Simulation summary

formula  symmetry  case  theory  remark  result  experiment
ZrMg2Sr12As8Te4  P2, no. 3  -  HSEsol  -  calculated band gap 1.5 eV  -
CdTe (cadmium telluride)  Ima2, no. 46  -  r2SCAN+rVV10  -  volume 39 Å³ per atom  CdTe (F-43m): volume = 34.01 Å³/atom (diffraction)
Ta6RhTe  Cmcm  -  PBEsol  -  volume 19 Å³ per atom  -
Pd10FeCa4LiO16  I-42m, no. 121  -  r2SCAN  -  density 6.81 g/cm³; energy above competing phases 39 meV/atom; cohesive energy 4.60 eV/atom  -
Bi5K5Te4S6  P-1, no. 2  -  r2SCAN+rVV10  -  volume 30 Å³ per atom  -
NbScSi2  P21/m, no. 11  -  r2SCAN  -  volume 16 Å³ per atom  -
InSr7  Pnma, no. 62  -  r2SCAN  -  shear modulus 8 GPa; Young's modulus 20 GPa  -
La3GeTe2 (001) surface  I4/mmm, no. 139  -  r2SCAN  -  surface energy 0.3 J/m²  -
RhCo3FeCrSi2  Pmm2, no. 25  -  r2SCAN  -  formation energy -0.4 eV per atom  -
inverse Heusler CoFe2Si  -  -  r2SCAN  -  density 7.65 g/cm³; energy above competing phases 8 meV/atom; cohesive energy 5.00 eV/atom; states at Fermi level 0.56 per eV per atom  -
InCaGe2Te4  R-3m, no. 166  -  r2SCAN  -  density 5.76 g/cm³; cohesive energy 3.18 eV/atom; states at Fermi level 0.366 per eV per atom  -
spinel cadmium indium selenide  -  -  r2SCAN+rVV10  -  bulk modulus 63 GPa  -
CaBa2B2N4 (100) surface  P21/c, no. 14  -  r2SCAN+rVV10  may be polar  surface energy 0.8 J/m²  -
Cd12As7Te2 (511) surface  C2/m, no. 12  -  r2SCAN  -  surface energy 0.4 J/m²  -
NaSb2Te2  Immm, no. 71  -  r2SCAN+rVV10  -  formation energy -0.4 eV per atom  -
BaSnF4 (barium tetrafluorostannate)  P4/nmm, no. 129  (001) facet  r2SCAN+rVV10  -  ionization energy 6.0 eV  -
Zr2Sc2GeS8  C2/m, no. 12  -  r2SCAN  -  Debye mean of the sound speeds 3.26 km/s; highest sound speed in any direction 6.01 km/s; lowest sound speed in any direction 2.35 km/s; acoustic impedance of a polycrystal 16.7 MRayl; least lattice thermal conductivity at 300 K by Cahill's model 0.70 W/(m K)  -
Al5Zn6Mg4Li4NaTe20 (310) surface  I-4, no. 82  -  r2SCAN  may be polar  surface energy 0.4 J/m²  -
Ga2BeSiN4  I-4, no. 82  -  PBEsol  -  density 4.96 g/cm³; energy above competing phases 24 meV/atom  -
Pt2Si3  P-4m2, no. 115  -  r2SCAN  -  density 8.96 g/cm³; energy above competing phases 291 meV/atom; cohesive energy 5.33 eV/atom; states at Fermi level 0.34 per eV per atom  -
AlBe2CuS4  Pmn21, no. 31  -  HSE06  -  calculated band gap 4.0 eV  -
AlCdLa3S7  P63, no. 173  -  r2SCAN  -  formation energy -2.0 eV per atom  -
Pd9Zn3B  P-3m1  -  r2SCAN  -  magnetic moment 0.0 μB per atom  -
Ag2CdGeSe4  Pc  -  r2SCAN+rVV10  -  magnetic moment 0.0 μB per atom  -